DFT results

According to PET-OMAD-S (machine-learned potential), Sn3Ge6Si [R3m] has a volume per atom of 25.9 Å³/atom.
According to DFT (LDA), tetragonal S$_5$TaV [I4mm, No. 107] (at 3 gigapascals) has a volume per atom of 28.1 Å³/atom.
At the CHGNet 0.3.0 (machine-learned potential) level, monoclinic ordered Ga$_{0.5}$Al$_{0.5}$N [Cm, No. 8] shows a volume per atom of 11.1 Å³/atom.
At the DFT (r2SCAN) level, orthorhombic ordered PbS$_{0.25}$Se$_{0.25}$Te$_{0.5}$ [Pmm2, No. 25] (-0.8% (010) biaxial strain) shows a volume per atom of 31.0 Å³/atom.
According to MACE-MPA-0 (machine-learned potential), monoclinic CN$_2$NbTa$_2$ [Pm, No. 6] (+1.5% uniaxial deformation along [010]) has a volume per atom of 11.7 Å³/atom.
At the DFT-PBE level, hexagonal Ge$_6$Mn$_6$Sm [P6/mmm, No. 191] shows a volume per atom of 14.8 Å³/atom.
At the revPBE level, monoclinic AsPbZn$_2$ [Pm, No. 6] shows a volume per atom of 22.6 Å³/atom.
According to SevenNet-l3i5 (machine-learned potential), orthorhombic NiTa$_5$ [Cmmm, No. 65] (at 7.5 gigapascals) has a volume per atom of 16.6 Å³/atom.
At the PET-OMat-S+D3(BJ) (machine-learned potential) level, 1T-HfS$_2$ shows a volume per atom of 21.5 Å³/atom.
According to MACE-MPA-0 (machine-learned potential), tetragonal ordered Li$_3$SCl$_{0.5}$I$_{0.5}$ [P4/mmm, No. 123] has a volume per atom of 20.5 Å³/atom.
At the PBE+D3(BJ) level, hexagonal ordered GaTe$_{0.5}$Se$_{0.5}$ [P6$_3$mc, No. 186] (-1.5% (0001) biaxial strain) shows a volume per atom of 26.6 Å³/atom.
At the PET-MAD-S 1.6+D3(BJ) (machine-learned potential) level, FeGa3 [P42/mnm] (+3% biaxial strain in the (001) plane) shows a volume per atom of 15.7 Å³/atom. Experiment gives unstrained FeGa3 (P42/mnm) a volume of 16.07 Å³/atom (diffraction).
According to PET-MAD-S 1.6 (machine-learned potential), orthorhombic Al$_2$CoNi [Pmm2, No. 25] (-0.5% uniaxial deformation along [001]) has a volume per atom of 12.0 Å³/atom.
According to PBE+D3(BJ), orthorhombic O$_2$Si [Ibam, No. 72] (at 8 gigapascals) has a volume per atom of 10.5 Å³/atom. When O2Si (P3121) at ambient pressure is measured, the volume is 12.56 Å³/atom (diffraction).
At the MACE-MPA-0 (machine-learned potential) level, HfZr2SiO8 [Amm2] shows a volume per atom of 11.2 Å³/atom.
According to PET-MAD-S 1.6 (machine-learned potential), monoclinic ordered NbAs$_{0.125}$P$_{0.875}$ [C2, No. 5] (+0.75% (001) biaxial strain) has a volume per atom of 16.4 Å³/atom.